Compound  Space group  Case  Theory  Remark  Result  experiment
rhombohedral MgGeSSe  R3m  -  DFT-PBE  -  bulk modulus B$_0$ 56 GPa  -
orthorhombic ordered In$_{0.5}$Ga$_{0.25}$Al$_{0.25}$As  Pmm2  -  PET-OMAD-S (machine-learned potential)  without LO-TO splitting  highest Γ-point phonon frequency 333 1/cm  -
monoclinic Fe$_3$Pt$_6$Ni$_2$Ag  C2/m  -  DFT-PBE  -  cell length a 9.328 Å; unit cell dimension b 5.536 Å; unit cell dimension c 6.658 Å; calculated density 15.11 g/cm³; mean distance to the closest neighbouring atom 2.652 Å; β (conventional cell) 92.43 degrees  -
ZrNbN2  P3m1  -  DFT-PBE  doubtful: it includes the strain energy of another functional's geometry  ΔH$_f$ -1.41 eV per atom  -
orthorhombic PbCaZr$_2$O$_6$  Cmmm  -  MACE-MPA-0 (machine-learned potential)  -  volume per atom 14.2 Å³/atom  -
orthorhombic ordered Zr$_{0.25}$Ti$_{0.75}$Si$_2$  C222  biaxially strained by +1.5% in the (001) plane, cell otherwise fixed  DFT-PBE  -  calculated bandgap 0.00 eV  -
monoclinic ScVBi$_2$O$_6$  C2/c  -  PBE+U  -  largest atomic spin magnetic moment 1.880 μB  -
ReSTe  P63mc  -  r²SCAN+D3(BJ)-ATM+SOC  -  elastic constant C$_{33}$ 48.92 GPa; elastic constant C$_{44}$ 14.84 GPa; ν (Hill average) 0.270  -
hexagonal NbW$_4$MoC$_6$  P-6m2  biaxially strained by -3% in the (0001) plane, cell otherwise fixed  DFT-PBEsol  -  near-Fermi-level density of states (DOS, window half-width ≈ 0.4 eV) 0.243 states/eV per atom; E$_{strained}$ − E$_{unstrained}$ 57.99 meV/atom; mean in-plane normal stress in the tension-positive convention -31.48 GPa  -
AgBiO3  R-3  -2.4% biaxial strain in the (0001) plane, other dimensions held  RPBE  doubtful  near-Fermi-level density of states (DOS, window half-width ≈ 0.2 eV) 0.209 states/eV per atom  -
tetragonal Cu$_3$In$_4$  I4/mmm  biaxially strained by +3% in the (100) plane, cell otherwise fixed  DFT-r2SCAN  -  mean distance to the closest neighbouring atom 2.762 Å; shortest center-to-vertex distance in the In coordination polyhedron 2.797 Å; first-shell In bond distance (max.) 3.854 Å  -
tetragonal LiLaZn$_4$Ge$_4$  P4mm  -  DFT-PBEsol  -  calculated density 6.161 g/cm³; mean distance to the closest neighbouring atom 2.604 Å; cell length a 4.231 Å; unit cell dimension c 10.51 Å; average first-shell bond length around the Zn site 2.536 Å  -
rhombohedral Ti$_4$WC$_2$N$_3$  R3m  -  DFT (LDA)  -  ΔH$_f$ -1.61 eV per atom  -
tetragonal V$_2$RuFe  P4/mmm  biaxially strained by +1.6% in the (100) plane, cell otherwise fixed  RPBE  -  magnetic moment per atom 0.30 Bohr magnetons per atom  -
rhombohedral Ag$_2$ReMoO$_6$  R-3  -  MACE-MPA-0 (machine-learned potential)  -  elastic constant C$_{44}$ 63.54 GPa  -
tetragonal Be$_3$CoO$_4$  I-42m  -  r²SCAN+rVV10  -  Debye temperature Θ$_D$ from the average sound velocity 868.5 K  -
ordered GaTe$_{0.5}$Se$_{0.25}$S$_{0.25}$  -  2D slab, uniaxial ε = -2% along the shortest lattice translation  DFT-PBEsol  doubtful  conduction band minimum below the vacuum level 3.92 eV  -
Ga3AlAs4  P-4m2  +2% biaxial strain in the (001) plane  DFT-PBEsol  -  cell length a 4.106 Å; unit cell dimension c 11.14 Å; calculated density 4.738 g/cm³; mean distance to the closest neighbouring atom 2.479 Å; shortest center-to-vertex distance in the Ga coordination polyhedron 2.481 Å; first-shell Ga bond distance (max.) 2.485 Å  -
hexagonal AuBeSb  P6$_3$mc  -  PBEsol+D3(BJ)  -  ΔH$_f$ 0.10 eV per atom  -
cubic perovskite CaNbO$_3$  -  -  PW91  -  near-Fermi-level density of states (DOS, window half-width ≈ 0.2 eV) 0.238 states/eV per atom  -
trigonal LuCuNCl  P3m1  -  GW (G0W0 from PBE)  doubtful  calculated bandgap 2.32 eV  -
cubic RuSi  P2$_1$3  constrained to the CoSi lattice  DFT-PBE  -  bulk modulus B$_0$ 522 GPa  -
hexagonal HgS  P6$_3$mc  input structure: variant 2 in space group P63mc  DFT-r2SCAN  -  volume per atom 26.2 Å³/atom  HgS (F-43m): volume 25.05 Å³/atom (diffraction)
MgZnO2  R-3m  -  PBEsol+D3(BJ)  -  calculated bandgap 2.82 eV  Mg0.5Zn0.5O (alloy): band gap 4.5 eV (film, metastable solid solution)
Sc2TiO5  Cmc21  -  rigid-ion Morse (force field)  -  volume per atom 12.7 Å³/atom  -
cubic Pt$_3$Al  -  (001) plane strained biaxially by +1.6%  revPBE  -  calculated bandgap 0.00 eV  -
rutile-type CaBr2  P42/mnm  +2% uniaxial strain along [110]  DFT-PBEsol  -  average high-frequency dielectric constant 3.223; orientationally averaged refractive index in the long-wavelength limit 1.795  -
tetragonal Sr$_2$TiSnO$_6$  P4/mmm  strained +4.5% in shear between [110] and [001]  DFT-PBEsol  -  E$_{strained}$ − E$_{unstrained}$ 8.040 meV/atom; shear stress σ$_s$ 4.507 GPa  -
tetragonal CoNi$_2$Si$_6$  I4/mmm  -  SevenNet-l3i5 (machine-learned potential)  -  volume per atom 13.1 Å³/atom  -
orthorhombic ordered InP$_{0.25}$As$_{0.75}$  I2$_1$2$_1$2$_1$  -  GFN1-xTB (tight binding)  -  volume per atom 27.6 Å³/atom  -
orthorhombic B$_4$P$_2$AsSb  Pmm2  uniaxial [001] strain of -1%  DFT (LDA)  -  E$_{strained}$ − E$_{unstrained}$ 1.092 meV/atom; σ$_{uniaxial}$ (tensile > 0) -2.550 GPa  -
tetragonal Zr$_3$GeO$_8$  I-42m  (001) plane strained biaxially by +0.8%  PET-OMat-S+D3(BJ) (machine-learned potential)  -  E$_{strained}$ − E$_{unstrained}$ 2.042 meV/atom; mean in-plane normal stress in the tension-positive convention 3.665 GPa  -